{"formula": "Pt3NiO8", "case": "sheet", "xc": "AM05", "computed largest Eg near the Fermi energy [eV]": 0.745, "computed energy gap between occupied and unoccupied states [eV]": 0.745}
{"formula": "PbZnTe2", "case": "sheet", "xc": "HSE06", "computed largest Eg near the Fermi energy [eV]": 1.879, "computed energy gap between occupied and unoccupied states [eV]": 1.879}
{"formula": "monoclinic In4SnO8", "sg": "C2/m, #12", "case": "v_O^{0} (next to 4 In), calculated in a cell of 26 atoms", "xc": "HSE06", "computed largest Eg near the Fermi energy [eV]": 1.901, "computed energy gap between occupied and unoccupied states [eV]": 1.901}
{"formula": "triclinic CuNbO3", "sg": "P-1, #2", "case": "Ag_Cu, 1/6 substitution", "xc": "DSH", "computed largest Eg near the Fermi energy [eV]": 2.983, "computed energy gap between occupied and unoccupied states [eV]": 2.983, "measured": "undoped CuNbO3 (phase not stated): band gap = 2.0 eV (approximate)"}
{"formula": "Sn2SSe", "sg": "R3m", "xc": "HISS", "computed largest Eg near the Fermi energy [eV]": 0.248, "computed energy gap between occupied and unoccupied states [eV]": 0.248}
{"formula": "orthorhombic In3GaSe4", "sg": "Pmm2, #25", "xc": "TASK", "computed largest Eg near the Fermi energy [eV]": 1.673, "computed energy gap between occupied and unoccupied states [eV]": 1.673}
{"formula": "wurtzite-kesterite Cu2ZnSiS4", "case": "Br_S (site 2 of 4), 1/16 substitution", "xc": "HSE06", "computed largest Eg near the Fermi energy [eV]": 1.196, "computed energy gap between occupied and unoccupied states [eV]": 1.196, "net magnetic moment of the simulation cell (spin only) [Bohr magnetons]": 1, "maximum local spin moment [Bohr magnetons]": 0.273, "measured": "undoped Cu2ZnSiS4 (α, orthorhombic): band gap = 3.25 eV"}
{"formula": "monoclinic Ba2ThAg2Se5", "sg": "C2/m, #12", "case": "Sr_Ba, 1/6 substitution", "xc": "PBE0", "computed largest Eg near the Fermi energy [eV]": 2.500, "computed energy gap between occupied and unoccupied states [eV]": 2.500}
{"formula": "CuBS2", "sg": "I-42d", "case": "Ga substituting for B, 1 in 10", "xc": "HSE06", "computed largest Eg near the Fermi energy [eV]": 2.847, "computed energy gap between occupied and unoccupied states [eV]": 2.847, "measured": "undoped CuBS2 (I-42d): band gap = 3.61 eV (powder, UV-Vis diffuse reflectance)"}
{"formula": "orthorhombic KCaClBr2", "sg": "Cmcm, #63", "case": "Sr_K, 1/6 substitution", "xc": "r2SCAN-L", "computed largest Eg near the Fermi energy [eV]": 4.793, "computed energy gap between occupied and unoccupied states [eV]": 0.000}
{"formula": "Ni2GeO4", "sg": "Fd-3m", "case": "P substituting for Ge, 1 in 8", "xc": "DD-RSH-CAM", "remark": "doubtful: the moment doesn't fit the electron count, so bands are partly filled on this k-mesh", "computed largest Eg near the Fermi energy [eV]": 4.169, "computed energy gap between occupied and unoccupied states [eV]": 0.000, "net magnetic moment of the simulation cell (spin only) [Bohr magnetons]": 32, "maximum local spin moment [Bohr magnetons]": 1.837}
{"formula": "rock-salt InN", "sg": "Fm-3m", "xc": "B1WC", "computed largest Eg near the Fermi energy [eV]": 0.929, "computed energy gap between occupied and unoccupied states [eV]": 0.929, "measured": "InN (wurtzite, P63mc): band gap = 0.69 eV (298 K)"}
{"formula": "ScAlN2", "sg": "P3m1", "case": "Ge substituting for Al (site 1 of 2), 1 in 8", "xc": "PBEsol", "computed largest Eg near the Fermi energy [eV]": 2.760, "computed energy gap between occupied and unoccupied states [eV]": 0.000}
{"formula": "ilmenite-type CaSnO3", "xc": "evGW0@r2SCAN", "computed largest Eg near the Fermi energy [eV]": 5.377, "computed energy gap between occupied and unoccupied states [eV]": 5.377, "measured": "band gap = 4.4 eV (powder, optical absorption)"}
{"formula": "triclinic Ag3Cu3P2S8", "sg": "P1, #1", "case": "Co_Cu (site 2 of 3), 1/6 substitution", "xc": "DD-r2SCANH", "computed largest Eg near the Fermi energy [eV]": 1.975, "computed energy gap between occupied and unoccupied states [eV]": 1.975, "net magnetic moment of the simulation cell (spin only) [Bohr magnetons]": 2, "maximum local spin moment [Bohr magnetons]": 1.865, "measured": "undoped Ag1.5Cu1.5PS4 (alloy, Pmn21): band gap = 2.37 eV (diffuse reflectance)"}
{"formula": "Hg2Zn6S5Se3", "sg": "R3m", "case": "Te substituting for Se (site 1 of 3), 1 in 9", "xc": "r2SCAN", "computed largest Eg near the Fermi energy [eV]": 0.283, "computed energy gap between occupied and unoccupied states [eV]": 0.283}
{"formula": "Zn2SiO4-II", "case": "Bi_Zn, 1/8 substitution", "xc": "HSE06", "computed largest Eg near the Fermi energy [eV]": 3.802, "computed energy gap between occupied and unoccupied states [eV]": 0.000, "measured": "undoped Zn2SiO4 (willemite, R-3): band gap = 5.4 eV"}
{"formula": "MgLa2GeO6", "sg": "R-3", "case": "Y substituting for La, 1 in 8", "xc": "PBEsol", "computed largest Eg near the Fermi energy [eV]": 4.476, "computed energy gap between occupied and unoccupied states [eV]": 4.476}
{"formula": "rhombohedral ScInS2", "sg": "R-3m, #166", "case": "Pb_In, 1/7 substitution", "xc": "SCAN0", "remark": "doubtful: the cells may differ in a second way, such as a distortion that only some of them made, so their differences needn't come from the stated change", "computed largest Eg near the Fermi energy [eV]": 0.991}
{"formula": "GeSb4STe6", "sg": "P-3m1", "case": "Cd substituting for Sb (next to 6 Te), 1 in 16", "xc": "HSE06", "computed largest Eg near the Fermi energy [eV]": 0.547, "computed energy gap between occupied and unoccupied states [eV]": 0.000}
{"formula": "rhombohedral CdCN2", "sg": "R-3m, #166", "case": "Mn_Cd, Mn doping level: 12.5%", "xc": "HSE06", "computed largest Eg near the Fermi energy [eV]": 3.160, "computed energy gap between occupied and unoccupied states [eV]": 3.160, "net magnetic moment of the simulation cell (spin only) [Bohr magnetons]": 5, "maximum local spin moment [Bohr magnetons]": 4.501}
{"formula": "hexagonal RbPbAs", "sg": "P63mc, #186", "case": "v_Rb^{0}, calculated in a cell of 24 atoms", "xc": "HSE06", "computed largest Eg near the Fermi energy [eV]": 0.654, "computed energy gap between occupied and unoccupied states [eV]": 0.000}
{"formula": "monoclinic Sc2O3", "case": "Ru_Sc (site 2 of 3), 1/12 substitution", "xc": "HSE06", "computed largest Eg near the Fermi energy [eV]": 2.841, "computed energy gap between occupied and unoccupied states [eV]": 2.841, "net magnetic moment of the simulation cell (spin only) [Bohr magnetons]": 1, "maximum local spin moment [Bohr magnetons]": 0.740, "measured": "undoped Sc2O3 (Ia-3): band gap = 6.0 eV (approximate)"}
{"formula": "orthorhombic Ba2VN3", "sg": "Cmcm, #63", "case": "P_N (6-fold site), 1/18 substitution", "xc": "r2SCAN+rVV10", "computed largest Eg near the Fermi energy [eV]": 1.407, "computed energy gap between occupied and unoccupied states [eV]": 1.407}
{"formula": "rhombohedral SrCaNI", "sg": "R3m, #160", "case": "v_Sr^{0}, calculated in a cell of 28 atoms", "xc": "HSE06", "computed largest Eg near the Fermi energy [eV]": 1.674, "computed energy gap between occupied and unoccupied states [eV]": 0.625, "net magnetic moment of the simulation cell (spin only) [Bohr magnetons]": 2, "maximum local spin moment [Bohr magnetons]": 0.607}
{"formula": "β-V2O5", "sg": "P21/m, #11", "xc": "HSE06+D3(BJ)", "computed largest Eg near the Fermi energy [eV]": 3.018, "computed energy gap between occupied and unoccupied states [eV]": 3.018, "measured": "V2O5 (orthorhombic layered (Pmmn)): optical gap = 2.38 eV (optical reflectance)"}
{"formula": "half-Heusler NbIrGe", "case": "Ge_Nb^{0}, calculated in a cell of 24 atoms", "xc": "HSE06", "remark": "doubtful: the moment doesn't fit the electron count, so bands are partly filled on this k-mesh", "computed largest Eg near the Fermi energy [eV]": 1.033, "computed energy gap between occupied and unoccupied states [eV]": 0.000, "net magnetic moment of the simulation cell (spin only) [Bohr magnetons]": 0.755, "maximum local spin moment [Bohr magnetons]": 0.051}
{"formula": "monoclinic In3Ga2AlSb6", "sg": "P2, #3", "xc": "HSE06", "computed largest Eg near the Fermi energy [eV]": 0.601, "computed energy gap between occupied and unoccupied states [eV]": 0.601}
{"formula": "rhombohedral NaAlPb2O6", "sg": "R3, #146", "xc": "HSE06", "computed largest Eg near the Fermi energy [eV]": 1.726, "computed energy gap between occupied and unoccupied states [eV]": 1.726}
{"formula": "delafossite YCuO2", "sg": "R-3m, #166", "case": "Si_O, Si doping level: 3.12%", "xc": "HSE06", "computed largest Eg near the Fermi energy [eV]": 1.840, "computed energy gap between occupied and unoccupied states [eV]": 1.840, "net magnetic moment of the simulation cell (spin only) [Bohr magnetons]": 2, "maximum local spin moment [Bohr magnetons]": 0.363, "measured": "undoped YCuO2 (phase not stated): optical gap = 3.5 eV"}
{"formula": "rhombohedral In2S3", "sg": "R-3c, #167", "xc": "evGW@r2SCAN", "computed largest Eg near the Fermi energy [eV]": 1.569, "computed energy gap between occupied and unoccupied states [eV]": 1.569, "measured": "In2S3 (beta, tetragonal, I41/amd): band gap = 2.0 eV (single crystal, optical absorption)"}
{"formula": "rhombohedral Y3NO3", "sg": "R-3m, #166", "case": "C_N, 1/4 substitution", "xc": "HSE06", "computed largest Eg near the Fermi energy [eV]": 1.641, "computed energy gap between occupied and unoccupied states [eV]": 0.000, "net magnetic moment of the simulation cell (spin only) [Bohr magnetons]": 1, "maximum local spin moment [Bohr magnetons]": 0.368}